Computed values

Q: What does DFT-r2SCAN give for Eu(BH4)3 [Fm-3c, #226]?
A: The volume is 11.0 Å³ per atom.

Q: What does r2SCAN+rVV10 give for BaCmAgPo3 [Cmcm, #63]?
A: The volume is 34.8 Å³ per atom.

Task: estimate the DFT-r2SCAN result for Zr3FeSi3 [C2/m, #12].
Answer: volume 16.7 Å³ per atom

Task: estimate the r2SCAN+U result for Li2PbUCl8 [P-1, #2].
Answer: volume 28.8 Å³ per atom

Task: estimate the r2SCAN+rVV10 result for Cs4OF2 [Pbam].
Answer: volume 28.4 Å³ per atom

Q: What does DFT-r2SCAN give for Zr4ZnSb [P4/mcc, #124]?
A: The volume is 21.4 Å³ per atom.

Q: What does r2SCAN+rVV10 give for Rb2SrMgBi2 [Pmc2_1, #26]?
A: The volume is 36.9 Å³ per atom.

Q: What does r2SCAN+rVV10 give for AgMnP2S6 [C2, #5]?
A: The volume is 20.6 Å³ per atom.

Q: What does DFT-r2SCAN give for ordered Mg0.5Zn2.5Hf2 [P4/mmm, #123]?
A: The volume is 17.6 Å³ per atom.

As measured, CaMnP2O7 (P-1) has a volume of 11.81 Å³/atom (diffraction).
Task: estimate the r2SCAN+U result for CaMnP2O7 [P21/c].
Answer: volume 12.2 Å³ per atom

Task: estimate the DFT-r2SCAN result for TiFe2B2 [I4/mmm].
Answer: volume 9.7 Å³ per atom

Q: What does r2SCAN+rVV10 give for La4NSe2S [P2/m, #10]?
A: The volume is 24.9 Å³ per atom.

Q: What does DFT-r2SCAN give for Ca2Rh4ZnAs3 [P-4m2, #115]?
A: The volume is 17.6 Å³ per atom.

Q: What does DFT-r2SCAN give for ScCoC2 [Amm2, #38]?
A: The volume is 10.4 Å³ per atom.

Task: estimate the DFT-r2SCAN result for BaLaAu2Sn2 [P-3m1].
Answer: volume 29.1 Å³ per atom

Q: What does r2SCAN+rVV10 give for Cs4La3PaSe8 [R-3m, #166]?
A: The volume is 35.0 Å³ per atom.